Computed values

crystal, space group, method, cell volume per atom [Å³ per atom], measured
CsYW2O8, P-3m1, PBEsol, 21.3, -
Rh2PtIn, I4/mmm, r²SCAN, 15.5, -
elemental ruthenium, Fm-3m, PBEsol, 13.4, Ru (P63/mmc): volume 13.55 Å³/atom (diffraction)
BaSrBi2O2Se3, Cm, LDA, 24.5, -
TiSiO4, P63mc, PBEsol+U, 21.0, -
Tl4SiGe3P4, Cm, r²SCAN, 25.7, -
Sc2SnS4, C2/m, r2SCAN+SOC, 23.5, -
MoNi4, I4/m, r2SCAN+rVV10, 11.2, volume 11.66 Å³/atom (diffraction)